When alpha-germanium monotelluride is calculated with GGA-PBEsol, the mean atomic volume is 26.1 Å3/atom. Experiment gives GeTe (Fm-3m) a volume of 27.27 Å³/atom (diffraction). We ran DFT-LDA on tetragonal Ag₂HgSiTe₄ [I-42m] and found that its mean atomic volume is 29.4 Å3/atom. When L12 CuPt₃ is calculated with RPBE, the mean atomic volume is 15.1 Å3/atom. We ran GGA-PBEsol on FeB-type manganese monoboride and found that its mean atomic volume is 8.1 Å3/atom. In the lab, MnB (Pnma) shows a volume of 8.59 Å³/atom (300 K, diffraction). When L21 TiFe₂Sn is calculated with MACE-MPA-0 (machine-learned potential), the mean atomic volume is 13.8 Å3/atom. In experiments on TiFe2Sn (Fm-3m), the volume is 13.96 Å³/atom (diffraction). We ran GFN1-xTB (tight binding) on monoclinic Ga₂Al₂NAs₂P [Cm] and found that its mean atomic volume is 19.4 Å3/atom. We ran GGA-PBEsol on rhombohedral NiPt [R-3m] and found that its mean atomic volume is 13.0 Å3/atom. When monoclinic TaSnS₂Se₂ [Pm] is calculated with PBE+D3(BJ), the mean atomic volume is 23.0 Å3/atom. We ran MACE-MPA-0 (machine-learned potential) on monoclinic potassium bisulfide (KHS) [P2₁/m] and found that its mean atomic volume is 24.2 Å3/atom. When B27-titanium monoboride is calculated with PET-OMat-S (machine-learned potential), the mean atomic volume is 10.7 Å3/atom. As measured, it has a volume of 10.67 Å³/atom (diffraction). We ran GGA-PBEsol on RhCo [P-6m2] and found that its mean atomic volume is 12.3 Å3/atom. When orthorhombic ordered Mg₀.₆Zn₀.₄O [Immm] is calculated with rigid-ion Morse (force field), the mean atomic volume is 9.3 Å3/atom. We ran GGA-PBEsol on triclinic ordered Ge₀.₅Sn₀.₂₅Si₀.₂₅O₂ [P1] and found that its mean atomic volume is 18.2 Å3/atom. When galena (lead sulphide) is calculated with DFT-LDA, the mean atomic volume is 24.5 Å3/atom. When it is measured, the volume is 26.15 Å³/atom (diffraction). We ran GGA-PBEsol on orthorhombic La₂BC₃ [Amm2] and found that its mean atomic volume is 17.2 Å3/atom. We ran SevenNet-0 (machine-learned potential) on monoclinic Li₄H₈O₄Br₃Cl [Pm] and found that its mean atomic volume is 12.7 Å3/atom. We ran SevenNet-0 (machine-learned potential) on Li2NaAgS2 [P-4m2] and found that its mean atomic volume is 19.1 Å3/atom. We ran GGA-PBEsol on tetragonal SrPdPtAs₂ [P4/nmm] and found that its mean atomic volume is 19.5 Å3/atom. We ran r²SCAN+D3(BJ) on rhombohedral ordered Zn₀.₇₅Cd₀.₂₅Cl₂ [R-3m] and found that its mean atomic volume is 21.9 Å3/atom. When orthorhombic VWN₂ [Imm2] is calculated with GGA-PBE, the mean atomic volume is 9.5 Å3/atom. We ran GGA-PBEsol on BiSbAs2O8 [Pm] and found that its mean atomic volume is 14.7 Å3/atom. We ran MACE-MPA-0 (machine-learned potential) on Ba2HfZrO6 [P4/mmm] and found that its mean atomic volume is 15.1 Å3/atom. We ran PET-OMat-S (machine-learned potential) on tetragonal ordered Na₀.₅Li₀.₅H [P4/mmm] and found that its mean atomic volume is 11.3 Å3/atom. We ran MACE-MPA-0+D3(BJ) (machine-learned potential) on Ga2TeSe [P3m1] and found that its mean atomic volume is 26.9 Å3/atom.